Q: What does SOGGA give for chalcopyrite lithium indium selenide (remark: doubtful: it includes the strain energy of another functional's geometry)?
A: The enthalpy of formation is -0.79 eV atom⁻¹.

Q: What does PBEsol+DMFT give for NaRhTe2 (P-3m1)?
A: The largest persistent d-electron local moment in the paramagnet is 0.000 μ_B and the largest instantaneous d-shell moment m_inst is 1.131 μ_B.

Q: What does r²SCAN give for Ag2GeMgSe4 (I-4)?
A: The calculated bandgap is 1.00 eV.

Task: estimate the PBEsol result for InN4Sc2Y (Pmmm) ((010) biaxial strain, ε = +2.25%).
Answer: E_strain 13.64 meV/atom and direction-averaged in-plane stress σ_ip (positive for tension) 7.617 GPa

Q: What does r²SCAN give for F6Li2MoNa (R-3) (-1.5% uniaxial strain parallel to [0001])?
A: The maximum spin magnetic moment on a single atom is 1.988 μ_B, the E_strain is 0.652 meV/atom and the uniaxial normal stress (compression negative) is -1.133 GPa.

Q: What does HSE06 give for BeTe4Zn3 (I-42m) ((001) biaxial strain, ε = +1%)?
A: The calculated bandgap is 2.65 eV.

Q: What does GFN1-xTB (tight binding) give for titanium disulfide (P4_2/mnm) (at a pressure of 2 GPa) (remark: doubtful: it relaxed to a cell whose proportions differ from the given one's by over 8%)?
A: The average volume per atom is 17.8 Å³/atom.
When TiS2 (C2/m) at ambient pressure is measured, the volume is 39.12 Å³/atom (diffraction).

Q: What does r²SCAN give for kesterite Ag2SnTe4Zn ((001) biaxial strain, ε = +1.5%)?
A: The unit cell dimension a is 6.526 Å, the c lattice constant is 12.21 Å, the crystallographic density D_x is 5.816 g/cm^3, the average nearest-neighbor distance is 2.713 Å, the distance from tellurium to the closest atom in its first coordination shell is 2.658 Å and the longest Te–neighbour distance in the first coordination sphere is 2.815 Å.

Task: estimate the PBEsol result for SnTaTi2 (Fm-3m).
Answer: C44 59.92 GPa, free-carrier plasma energy averaged over all directions 3.618 eV, mean ρ_0 × λ over crystal directions 12.18 10⁻¹⁶ Ω m², Hill-averaged Poisson ratio 0.356, polycrystalline longitudinal sound velocity 4.739 km/s and transverse acoustic velocity v_T in polycrystalline form 2.238 km/s

Q: What does PBEsol give for AuCIrY2 (P4/mmm)?
A: The N(E) within ~0.2 eV of E_F is 0.318 states/eV per atom, the polycrystalline shear modulus in the Voigt-Reuss-Hill approximation is 62.69 GPa, the E_VRH is 162.6 GPa, the C11 is 222.2 GPa, the C12 is 45.24 GPa and the C13 is 68.27 GPa.

Task: estimate the r²SCAN result for Fe2Pd4CuPt (Cmmm).
Answer: longest Pt–neighbour distance in the first coordination sphere 2.759 Å

Q: What does r²SCAN+D3(BJ) give for CCuF3O3S (R-3)?
A: The crystallographic density D_x is 3.195 g/cm^3, the average nearest-neighbor distance is 1.490 Å, the unit cell dimension a is 4.876 Å, the c lattice constant is 32.21 Å and the mean separation ⟨d⟩ between copper and its 6 closest neighbors is 2.248 Å.

Q: What does HSE06 give for Hf2MoNb3 (Cmmm)?
A: The calculated bandgap is 0.00 eV.

Q: What does r²SCAN+SOC give for AgBi2K2Rb3 (R-3m)?
A: The average volume per atom is 41.4 Å³/atom.

Q: What does PBEsol give for molybdenum ((110) biaxial strain, ε = -0.8%)?
A: The average volume per atom is 15.2 Å³/atom.
Experiment gives unstrained Mo (Im-3m) a volume of 15.57 Å³/atom (diffraction).

Q: What does r²SCAN give for Co4Ni4As3P (I4mm)?
A: The highest Gamma-point phonon wavenumber of the calculated cell is 446.1 cm^-1 and the enthalpy of mixing ΔH_mix from the P4/nmm end members CoNiP and CoNiAs is 6.469 meV/atom.